Computed values

Crystal, Space group, Case, Functional, Remark, Result, observed
rhombohedral AsSbSe3, R3m, -, DFT (r2SCAN), doubtful: it includes the strain energy of another functional's geometry, formation enthalpy -0.15 eV per atom, -
cubic Ba2ZnTeO6, Fm-3m, +1% biaxial strain parallel to (001), PET-OMAD-S (machine-learned potential), -, strain energy per atom 1.420 meV per atom; average in-plane stress (tensile positive) 1.590 GPa, -
GeGaSbTe4, -, sheet, DFT (PBE), doubtful, conduction band minimum below the vacuum level 5.00 eV, -
orthorhombic RbLaCuO3, Imm2, pressurized to 8 GPa, PW91, -, DOS within ~0.2 eV of EF 0.157 states/eV per atom, -
GeSi11, P3m1, -, GFN1-xTB (tight binding), -, K0 83 GPa, -
rhombohedral CdSnSbBi, R3m, -, DFT (PBE), doubtful, mean Fermi velocity ⟨vF⟩ 7.777 10⁵ m/s, -
tetragonal AgScTa2O7, P4/mmm, -, DFT (PBEsol), -, me* 0.53 m_0, -
TiO2, P6222, -1% biaxial strain in the (10-10) plane, Buckingham (force field), -, strain energy per atom 0.787 meV per atom; average in-plane stress (tensile positive) -0.581 GPa, -
rhombohedral SbBiNAs, R3m, -, DFT (LDA), -, formation enthalpy 0.27 eV per atom, -
B82 Ni2In, -, -, DFT (LDA), doubtful: it includes the strain energy of another functional's geometry, formation enthalpy -0.02 eV per atom, -
tetragonal FeNi, P4/mmm, constrained to the FePt lattice, DFT (PBEsol), -, lowest optical-branch frequency at the BZ center (negative for an imaginary mode) 138.5 1/cm, -
rhombohedral ordered Sc0.75In0.25N, R-3m, -, CHGNet 0.3.0 (machine-learned potential), -, volume per atom 11.9 Å^3/atom, -
hexagonal thorium monosilicide, P6_3/mmc, initial structure: NiAs type, DFT (PBEsol), -, K0 78 GPa, -
cubic Rb4SeS4, P-43m, -, revTPSS, -, theoretical bandgap 1.48 eV, -
hexagonal boron nitride, -, -1.5% [1-100] uniaxial strain, DFT (LDA), -, volume per atom 8.5 Å^3/atom, unstrained BN (P63/mmc): volume = 9.04 Å³/atom (diffraction)
tetragonal ordered Sn0.5Ge0.5C7, P-4m2, +1% biaxial strain parallel to (001), GFN1-xTB (tight binding), -, volume per atom 7.4 Å^3/atom, -
Ga4AsPSb2, Pm, -, PET-MAD-S 1.6 (machine-learned potential), -, volume per atom 24.9 Å^3/atom, -
ilmenite-type magnesium metastannate, -, -, DFT (PBE), -, me* 0.30 m_0, -
SnSiO4, Cmmm, -, DFT (LDA), -, theoretical density 5.984 g cm⁻³; average nearest-neighbor distance 1.827 Å; cell parameter a 6.231 Å; length of lattice vector b 6.385 Å; lattice constant c 2.941 Å; ⟨d⟩ from the Sn site to its 6 NNs 2.026 Å, -
orthorhombic In2GaAl4P7, Imm2, +1% biaxial strain parallel to (001), DFT (PBE), -, d_max from In to its first coordination shell 2.573 Å; out-of-plane strain ε⊥ for the (001) orientation -0.982 %, -
tetragonal ordered Ge0.5Si0.5O2, I-4, -1.2% biaxial strain parallel to (110), DFT (PBEsol), doubtful, directionally averaged hole effective mass (harmonic mean) 4.218 m_0, -
hexagonal gallium(III) nitride, P6_3/mmc, -, rev-vdW-DF2, -, volume per atom 15.7 Å^3/atom, GaN (P63mc): volume = 11.52 Å³/atom (diffraction)
tetragonal Ba3MnVO7, I4mm, -, PBE+U, -, formation enthalpy -2.76 eV per atom, -
triclinic In2YAlN4, P1, -, DFT (r2SCAN), -, me* 0.19 m_0, -